DFT results

1. ordered Sn₀.₂₅Si₀.₇₅O₂ (No. 10), uniaxial [001] strain of +1.5%: HSE06@PBE theoretical minimum direct band gap 4.910 eV
2. Pb₂HfSnO₆ (No. 25), -1% biaxial strain parallel to (010): r2SCAN unit-cell parameter a 4.075 Å, lattice parameter b 5.834 Å, unit cell dimension c 5.810 Å, crystal density 9.709 g/cm³, average nearest-neighbor distance ⟨dNN⟩ 2.103 Å, distance from hafnium to the closest atom in its first coordination shell 2.015 Å
3. SnGeSb₄Te₈, freestanding sheet, uniaxially strained by +1% along a shortest lattice vector: PBE unit-cell parameter a 4.365 Å, lattice parameter b 7.492 Å, average nearest-neighbor distance ⟨dNN⟩ 3.023 Å, separation of the outermost nuclei along the surface normal 10.98 Å, distance from antimony to the closest atom in its first coordination shell 2.984 Å, longest Sb bond length in the first coordination shell 3.257 Å
4. InSc₃O₆ (No. 8): PBEsol crystal density 4.711 g/cm³, average nearest-neighbor distance ⟨dNN⟩ 2.037 Å, unit-cell parameter a 11.88 Å, lattice parameter b 3.170 Å, Sc-site bond distance averaged over the first neighbor shell 2.091 Å
5. Pb₂P₂S₇ (No. 5), +1% strain along the [001] axis, no transverse cell relaxation: mBJ reciprocal of the direction-averaged inverse hole effective mass 1.504 m₀
6. MoTiCN (Pm): LAK mean density of states in a window of roughly ±0.4 eV centred on EF 0.267 states/eV per atom
7. Sr₃SiS (No. 156), 2 GPa: PBEsol unit-cell parameter a 4.747 Å, unit cell dimension c 7.659 Å, crystal density 3.588 g/cm³, average nearest-neighbor distance ⟨dNN⟩ 3.000 Å, distance from sulfur to the closest atom in its first coordination shell 3.029 Å, longest S bond length in the first coordination shell 3.052 Å
8. Heusler CrFe₂Al: PBE magnetic moment per atom 0.24 μ_B/atom [lab value: saturation moment per atom = 0.3952 μB (2 K, SQUID)]
9. LiAg7 (Fm-3m): PBE polycrystalline Poisson's ratio ν (Hill average) 0.342, polycrystalline P-wave velocity 3.605 km/s, transverse elastic wave velocity in the polycrystal 1.765 km/s, Debye temperature from elastic constants 227.2 K
10. TaSe₂, freestanding sheet: PBEsol E_form -0.81 eV per atom
11. In (No. 139): r2SCAN V/N 26.3 Å³/atom [lab value: volume = 25.49 Å³/atom (diffraction)]
12. SnGeSi₄N₈ (No. 6): GFN1-xTB (tight binding) V/N 11.9 Å³/atom
13. ScLuAl₂O₆ (No. 121): PBEsol theoretical minimum direct band gap 3.057 eV
14. ordered Hf₀.₅Ti₀.₅S₂ (No. 164), -1% biaxial strain parallel to (0001): HSE06 theoretical minimum direct band gap 1.266 eV
15. InGa₃TeSe₃ (No. 156): r2SCAN+D4 theoretical minimum direct band gap 0.279 eV
16. Co₅Mo₃ (No. 155): PBEsol crystal density 10.04 g/cm³, average nearest-neighbor distance ⟨dNN⟩ 2.342 Å, unit-cell parameter a 6.364 Å, unit cell dimension c 8.242 Å, Co-site bond distance averaged over the first neighbor shell 2.620 Å
17. ordered GaP₀.₆As₀.₄ (No. 119): LDA E_form -0.38 eV per atom
18. CoZn (No. 187): revPBE V/N 12.4 Å³/atom
19. wurtzite HgTe (No. 186), lattice parameters set to CdTe values: PBEsol0 (remark: doubtful: the k-mesh, or the interpolation on it, may be too coarse) theoretical minimum direct band gap 0.597 eV [lab value: unstrained HgTe (F-43m): band gap = 0 eV (a semimetal, at an unstated temperature)]
20. YIn2AlN4 (I4/mmm), at 8 GPa: MACE-MPA-0+D3(BJ) (machine-learned potential) (remark: without LO-TO splitting) ω_max(Γ) 561 1/cm
21. RhCu (No. 194), lattice parameters set to CoCu values: PBE Fermi velocity averaged over the Fermi surface 3.212 10⁵ m/s, maximum local spin moment 0.000 μ_B, orientationally averaged unscreened plasma frequency 7.110 eV, intraband plasma frequency ωp (E ∥ ab) 8.187 eV, unscreened plasma frequency along c 4.196 eV, orientation-averaged ρλ product 5.134 10⁻¹⁶ Ω m²
22. ordered Ge₀.₅Si₀.₅O₂ (No. 20): MACE-MPA-0 (machine-learned potential) E_form -2.39 eV per atom
23. sphalerite (ZnS), sheared by +1.5% between the [001] and [110] axes: GW (G0W0 from PBE) theoretical minimum direct band gap 3.350 eV [lab value: unstrained ZnS (cubic, F-43m): band gap = 3.68 eV (298 K)]
24. Ba₂Sn₂Se₃Te₃ (No. 187), 2 GPa: PBE (remark: doubtful) mean density of states in a window of roughly ±0.2 eV centred on EF 0.359 states/eV per atom